First-principles data

ScInSe3 in P21/m | DD-RSH-CAM | theoretical E_gap 2.35 eV
palladium(IV) fluoride in Fdd2, +0.8% biaxial strain in the (001) plane | HSE06 hybrid DFT | theoretical E_gap 2.96 eV
magnesium germanium nitride in I-42d | HSE06 hybrid DFT | theoretical E_gap 3.98 eV [lab value: MgGeN2 (Pna21): band gap = 4.28 eV (film, optical transmittance)]
Ta2Se3 in P21/m, +1.2% biaxial strain in the (100) plane | HSE12s+SOC | theoretical E_gap 0.00 eV
cubic aluminium arsenide | GW (G0W0 from PBE) | theoretical E_gap 2.02 eV [lab value: band gap = 2.2 eV (298 K)]
Hf2AlN in C2/m | WC | theoretical E_gap 0.00 eV
Ti2P in P-62m | DFT-LDA | theoretical E_gap 0.00 eV
IrPtCuAl in F-43m | HSE06 hybrid DFT | theoretical E_gap 0.00 eV
HfZrSn in I4mm | r2SCAN+SOC | theoretical E_gap 0.00 eV
NbPt2Ni in C2/m | PBEsol+DMFT | theoretical E_gap 0.00 eV
potassium hexafluorophosphate in R-3 | HSE06 hybrid DFT | theoretical E_gap 10.06 eV
trigonal dilithium hexafluorozirconate | HSE12 | theoretical E_gap 9.71 eV
ScHfTi2C4 in P2/m | HSEsol | theoretical E_gap 0.00 eV
Cu2ZnSiSSe3 in Cm, +0.8% biaxial strain in the (001) plane | HSE06 hybrid DFT | theoretical E_gap 1.73 eV
KNaCdTe2 in I-4m2 | HSE06 hybrid DFT | theoretical E_gap 1.76 eV
GeSbSe3 in R-3, -0.5% uniaxial strain along [1-100] | DFT-LDA | theoretical E_gap 0.00 eV